Q: What does HSE06 give for LiTl2YF6 (Fm-3m, cubic)?
A: The E_form is -3.01 eV/atom.

Task: estimate the r²SCAN+rVV10 result for GeSb4Te4 (P-3m1).
Answer: localised surface plasmon Q factor (−ε1/ε2) for 633 nm light 0.36, reflectance at 633 nm 73 %, daylight transmittance at a film thickness of 10 nm 8 %, reflectance difference between polarizations at 633 nm 2 points, mean interband contribution to Im ε between 800 and 2500 nm 48.0 and average C_abs/V of a small sphere in water (λ = 700–1350 nm) 1.6 μm² per μm³

Task: estimate the r²SCAN with the coupling to phonons result for La2Rh2Au (Cmmm, orthorhombic).
Answer: r2SCAN Sommerfeld coefficient 9.90 mJ/(mol K²)

Task: estimate the r2SCAN result for LaBiSb2O8 (C2, monoclinic).
Answer: hydrostatic piezoelectric strain constant 4.9 pC/N, lowest principal piezoelectric d coefficient (E ∥ polar axis) -1.8 pC/N, maximum shear piezoelectric coefficient 30.4 pC/N and maximum thickness-shear mode (TSM) coupling k² 15.9 %

Task: estimate the r2SCAN result for Sc2TcZn (Fm-3m, cubic).
Answer: average volume per atom 17.4 Å^3/atom

Q: What does r²SCAN, from the elastic constants give for Mg2RhB6 (Cmmm, orthorhombic)?
A: The vL (polycrystal) is 9.32 km s⁻¹, the shear-wave speed in the polycrystal is 5.64 km s⁻¹ and the Debye temperature (TD) derived from the elastic tensor is 871 K.

Task: estimate the r2SCAN result for Ca5Si2N6 (C2/m).
Answer: calculated density 3.06 g/cc, energy relative to the most stable decomposition products 18 meV/atom and atomization energy per atom 5.06 eV/atom

Task: estimate the HSE06 result for BaNiO2 (Cmcm, orthorhombic).
Answer: calculated lowest direct bandgap 2.61 eV

Q: What does r2SCAN give for Th3N4 (trithorium tetranitride) (R-3m, rhombohedral)?
A: The calculated band gap is 1.79 eV.
In experiments on it, the band gap is 1.7 eV.

Task: estimate the HSE06 result for PmTaO4 (C2/c) (remark: 4f levels left out).
Answer: calculated band gap 5.70 eV

Task: estimate the r²SCAN, of the electrons alone, at long wavelengths result for HoCu3Cl6 (P31m, trigonal).
Answer: refractive index 1.861 and refractive index anisotropy (Δn) 0.153

Task: estimate the HSE06 result for thallium indium sulfide-III (P63/mmc, hexagonal).
Answer: calculated lowest direct bandgap 2.01 eV
Experiment gives TlInS2 (monoclinic layered, C2/c) a smallest direct gap of 2.28 eV (300 K, optical measurements).

Q: What does r²SCAN+rVV10 give for β-dipotassium ditelluride (P63/mmc, hexagonal)?
A: The min. optical phonon freq. (Γ point) is 35 cm-1 and the highest Γ-point phonon frequency including LO–TO splitting is 175 cm-1.

Q: What does r2SCAN give for Na7CdPb (F222, orthorhombic)?
A: The average volume per atom is 34.1 Å^3/atom.

Task: estimate the r2SCAN result for PbLuCuSe3 (Cmcm) (remark: without LO-TO splitting).
Answer: maximum zone-center phonon frequency (no LO-TO splitting) 185 cm-1

Task: estimate the phonons alone in r²SCAN, at 300 K result for C15 ScAl2 (Fd-3m).
Answer: electron λ_mfp (300 K, r2SCAN) 9.5 nm